DFT results

Sc2Co3Al (space group R-3m) was studied in PBEsol, where its D(E) averaged from about 0.4 eV below to about 0.4 eV above EF equals 1.263 states/eV per atom.
A 2D sheet of CdHgTe2 (space group #14) (3 monolayers) was studied in LDA, where its CBM effective mass equals 0.14 m_0.
Within DD-r2SCANH, Cs2InCl5 (space group P4/mmm) is found to have a theoretical maximum bandgap in the neighbourhood of the Fermi energy of 6.485 eV and a theoretical energy gap between occupied and unoccupied states of 6.485 eV.
a Ti2FeIr(110) slab (space group #225) (film 8.5 angstroms in thickness) was studied in rMS-RPBEl, where its total magnetic moment per atom equals 0.1 μB/atom.
Be6NiO8 (space group Fm-3m) was studied in SCAN, where its heat of formation equals -2.2 eV atom⁻¹.
Nb2TeS2 (space group #8) was studied in PBEsol, where its D(E) averaged from about 0.4 eV below to about 0.4 eV above EF equals 0.385 states/eV per atom.
RbLi2Br2Cl (space group Imm2) was studied in LDA, where its theoretical bandgap equals 4.2 eV.
Within OFR2, Sc3Ag4Ge2 (space group #157) is found to have a D(E) averaged from about 0.4 eV below to about 0.4 eV above EF of 0.466 states/eV per atom.
a Sc3As2S(10-10) slab (space group #164) (film 16.3 angstroms in thickness) was studied in WC (remark: doubtful: it includes the strain energy of another functional's geometry), where its surface energy equals 1.9 J m-2.
an Ir(0001) slab (space group #194) (film 6.6 angstroms in thickness) was studied in WC, where its theoretical bandgap equals 0.0 eV. As measured, bulk Ir (phase not stated) has a band gap of 0 eV (metallic, no gap).
Within HSE06, a neutral lead-site vacancy (V_Pb) (site 2 of 6) in Pb2SSe (space group #8) (36-atom simulation cell) is found to have a theoretical maximum bandgap in the neighbourhood of the Fermi energy of 0.981 eV. Measurements on undoped PbS0.5Se0.5 (alloy, Fm-3m) find a band gap of 0.33 eV (300 K).
Within PBEsol, Ti substituting for Ir in MoIr3 (space group P63/mmc) (1 in 18) is found to have a D(E) averaged from about 0.4 eV below to about 0.4 eV above EF of 0.685 states/eV per atom.
A neutral Al vacancy (14-fold site) in Ru3CoRh2Al6 (space group Cmmm) (36-atom cell, from the pure elements) was studied in PBEsol, where its formation energy E_f equals 4.3 eV.
Within HSE06, a neutral platinum-on-phosphorus antisite defect (Pt_P) (4-fold site) in Ca2ScPt7P3 (space group #119) (26-atom simulation cell) is found to have a D(E) averaged from about 0.4 eV below to about 0.4 eV above EF of 0.310 states/eV per atom.
Within r2SCAN, tin at the aluminum position (Sn_Al) (site 2 of 2) in VFe4Al3 (space group #123) (1 out of 12) (remark: doubtful: the average over energy may be far from the value at the Fermi level itself, and can even change the other way) is found to have a spin polarization ratio near the Fermi energy of -8.53 %.
Within HSE06, platinum at the nickel position (Pt_Ni) in Ni2Si3 (space group #194) (1 out of 12) is found to have a D(E) averaged from about 0.4 eV below to about 0.4 eV above EF of 0.215 states/eV per atom.
a CaFeO2Cl(100) slab (space group #12) (film 9.4 angstroms in thickness) was studied in PBEsol (remark: not the ground state), where its vacuum work function equals 5.0 eV.
Within HSE06, a neutral selenium-site vacancy (V_Se) in a sheet of Pd5SnSe2 (32-atom simulation cell) is found to have a vacuum work function of 5.2 eV.
MgTiAuAg (space group #216) was studied in GAM (remark: doubtful: it includes the strain energy of another functional's geometry), where its heat of formation equals 0.0 eV atom⁻¹.
Within PBEsol, Ag substituting for Hg (next to 4 Te) in Hg4STe3 (space group P-4m2) (1 in 16) (remark: doubtful) is found to have a net μ_spin per cell of 0.243 μB and a maximum atom-resolved spin moment of 0.026 μB.
Within BEEF-vdW, a neutral Ge vacancy (next to 2 Si and 2 Sn) in SnSiGe2 (space group Pm) (32-atom cell, from the pure elements) (remark: doubtful: it includes the strain energy of another functional's geometry) is found to have a formation energy E_f of 1.2 eV.
Within HSE06, Mg6AuBi2 (space group #189) is found to have a theoretical bandgap of 0.0 eV.
Zr substituting for Nb in SrNbIr (space group P4/nmm) (1 in 8) was studied in PET-OMat-S (machine-learned potential), where its substitution energy E_sub equals -0.6 eV.
Within r2SCAN, Ta substituting for Mo in A15 Mo3Ge (space group Pm-3n) (1 in 24) is found to have a unit-cell parameter a of 4.942 Å, an average distance from the dopant site to its 14 nearest neighbors of 2.879 Å and a relative change in mean atomic volume of 0.442 %.
Within HSE06, a SnGeBi2Se5(010) slab (space group #8) (film 8.7 angstroms in thickness) is found to have a mean NN distance of 2.672 Å, an extent of the slab's atomic coordinates along the surface normal of 5.772 Å and a shortest nearest-neighbor distance of 2.448 Å.
a LaYInGa(110) slab (space group #216) (film 10.5 angstroms in thickness) was studied in MACE-MPA-0 (machine-learned potential), where its surface energy equals 0.8 J m-2.
Within HSE06, a neutral magnesium-site vacancy (V_Mg) (site 2 of 2) in Mg2Cd3ZnSe6 (space group #8) (36-atom host supercell, chemical potentials taken from the elemental phases) (remark: doubtful: it includes the strain energy of another functional's geometry) is found to have a formation energy E_f of 5.8 eV.
Zinc at the aluminum position (Zn_Al) (site 4 of 4) in In2GaAl4P7 (space group #8) (1 out of 8) was studied in r2SCAN, where its theoretical maximum bandgap in the neighbourhood of the Fermi energy equals 1.709 eV and its theoretical energy gap between occupied and unoccupied states equals 0.000 eV.
Antimony at the tellurium position (Sb_Te) in NbMoSe3Te (space group #164) (1 out of 6) was studied in r2SCAN+rVV10, where its unit-cell parameter a equals 3.406 Å, its lattice parameter c equals 26.83 Å, its average distance from the dopant site to its 3 nearest neighbors equals 2.952 Å and its relative change in mean atomic volume equals -1.027 %.
Within HSE12s, an Y3Si(010) slab (space group #62) (film 4.5 angstroms in thickness) (remark: doubtful: it includes the strain energy of another functional's geometry) is found to have a surface energy of 1.2 J m-2.
Within r2SCAN, the (100) surface of SrIrSi (space group P4/nmm) (12.2 Å film) is found to have a theoretical bandgap of 0.0 eV.
Within r2SCAN, Ca3Zn2Cd2 (space group #71) is found to have an average bond length from Cd to its 2 closest atoms of 2.782 Å.